Calculated properties

compound  symmetry  system  theory  remark  result  experiment
TiMo3Se8  P-6m2  As substituting for Se (site 2 of 4), 1 in 24  GFN1-xTB (tight binding)  -  electronic density of states near the Fermi level (within about 0.4 eV) 0.446 states/eV per atom  -
Au2BaP4  Fddd  -  HSE06  -  calculated largest energy gap near the Fermi level 0.693 eV; calculated E_LUMO − E_HOMO 0.693 eV  -
Zr3Te2Se  R32  -  LDA  doubtful: it includes the strain energy of another functional's geometry  formation enthalpy -1.13 eV per atom  -
ZnSrOTe(1 0 0) surface  Cmc21  8.5 Å film  HSE06  -  surface formation energy 0.39 J/m^2  -
TiPt5  Cmmm  (100) surface, 7.7 Å film  TM  -  electronic density of states near the Fermi level (within about 0.2 eV) 0.829 states/eV per atom  -
Ag4ZnIn2  C2/m  (001) surface, 14.6 Å film  LDA  doubtful  electronic density of states near the Fermi level (within about 0.2 eV) 0.346 states/eV per atom  -
Ni5Ru(0 0 1) surface  Pmmn  10.0 Å film  r2SCAN  -  electronic density of states near the Fermi level (within about 0.2 eV) 0.819 states/eV per atom; spin polarisation of the electronic states near the Fermi level -65.13 %; maximum site-projected spin moment 2.108 Bohr magnetons  -
InPd2Pt  P4/mmm  neutral vacancy on the In sublattice (V_In), 32-atom cell  r2SCAN  -  average outward breathing displacement of the defect's nearest neighbours -0.032 Å; maximum displacement of a host atom from its unrelaxed position 0.046 Å  -
PtBa3As4  C2/m  Au dopant on a Pt site (Au_Pt), 1 in 5  r2SCAN+rVV10  -  calculated E_LUMO − E_HOMO 0.000 eV  -
Ir12Fe2CrTa  Pmm2  -  PBEsol  not the ground state  mean atomic volume 13.8 A^3/atom  -
CaRb2Cl2I2(1 0 0) surface  I4/mmm  13.3 Å film  PBEsol  -  surface formation energy 0.19 J/m^2  -
AlPd2Pt(1 0 1) surface  I4/mcm  4.4 Å film  mBEEF  -  electronic density of states near the Fermi level (within about 0.2 eV) 0.821 states/eV per atom  -
Al8Mo2Ti  Cm  Cr dopant on a Mo site (Cr_Mo) (next to 12 Al), 1 in 10  HSE06  doubtful: it includes the strain energy of another functional's geometry  substitution energy E_sub 1.99 eV  -
MgCaGe  P4/nmm  neutral vacancy on the Mg sublattice (V_Mg), 48-atom cell, from the pure elements  PBEsol  doubtful  E_form 1.38 eV  -
V6IrNi  Pm-3  Cu substituting for Ir, 1 in 4  OFR2  doubtful: it includes the strain energy of another functional's geometry  substitution energy E_sub 2.36 eV  -
MgAu6Zn5  Immm  (001) surface, 6.6 Å film  HSE06  -  electronic density of states near the Fermi level (within about 0.2 eV) 0.340 states/eV per atom  -
Ni4PtHf  F-43m  neutral vacancy on the Hf sublattice (V_Hf), 24-atom cell, from the pure elements  HSE06  doubtful: it includes the strain energy of another functional's geometry  E_form 6.55 eV  -
SnCaF6(0 0 1) surface  Fm-3m  8.4 Å film  r2SCAN  -  E_vac − E_CBM 3.78 eV  -
Al7PAs6  Cm  -  r2SCAN  -  a-axis length 13.24 Å; lattice parameter b 3.997 Å; unit-cell edge length c 11.98 Å  -
CoPt3Ni2  C2/m  -  r2SCAN  -  mean atomic volume 13.2 A^3/atom  -
VBaS3  -  (110) slab, about 11 Å thick  SOGGA  -  electronic density of states near the Fermi level (within about 0.2 eV) 0.645 states/eV per atom; spin polarisation of the electronic states near the Fermi level 69.79 %; maximum site-projected spin moment 0.717 Bohr magnetons  -
TaSiTe  P4/nmm  I dopant on a Te site (I_Te), 1 in 8  r2SCAN+rVV10  -  electronic density of states near the Fermi level (within about 0.4 eV) 0.437 states/eV per atom  -
TiSnO3  Pm  Bi dopant on a Sn site (Bi_Sn), 1 in 6  mBJ  -  net μ_spin per cell 1 Bohr magnetons; maximum site-projected spin moment 0.268 Bohr magnetons  -
Co4Pt  I4/m  (110) surface, 12.0 Å film  HSE06  -  net magnetic moment μ 1.75 μB per atom  -
Rh2CaGeP  I4mm  neutral P-on-Ge antisite (P_Ge), 25-atom cell  LDA  -  electronic density of states near the Fermi level (within about 0.4 eV) 0.536 states/eV per atom  -
ZrO2  P42/nmc  Mn dopant on a Zr site (Mn_Zr), 1 in 8  HSE06  doubtful: it includes the strain energy of another functional's geometry  substitution energy E_sub 6.98 eV  -
Zn3WZr4(1 1 0) surface  P4/mmm  11.8 Å film  HSEsol  -  electronic density of states near the Fermi level (within about 0.2 eV) 0.613 states/eV per atom  -
AlSc2Y3N6(0 1 0) surface  C2/m  9.8 Å film  PBEsol  -  E_vac − E_CBM 2.24 eV  -
Rh2Ca2As  P-1  Bi dopant on an As site (Bi_As), 1 in 6  HSE06  doubtful: it includes the strain energy of another functional's geometry  substitution energy E_sub 1.15 eV  -
In2CuPd8(1 0 0) surface  C2/m  6.7 Å film  r2SCAN+SOC  -  vacuum work function 4.44 eV  -
wurtzite-derived Zn2PN3  -  Se dopant on a P site (Se_P), 1 in 6  QSGW  -  calculated largest energy gap near the Fermi level 2.154 eV; calculated E_LUMO − E_HOMO 2.154 eV  Zn2PN3 (Cmc21): optical gap 3.7 eV (at an unstated temperature, by diffuse reflectance spectroscopy, on a powder)
NiGaF6  R-3  Ge substituting for Ga, 1 in 4  PBEsol  -  electronic density of states near the Fermi level (within about 0.4 eV) 0.315 states/eV per atom; spin polarisation of the electronic states near the Fermi level 6.99 %; net μ_spin per cell 5.673 Bohr magnetons; maximum site-projected spin moment 1.819 Bohr magnetons  -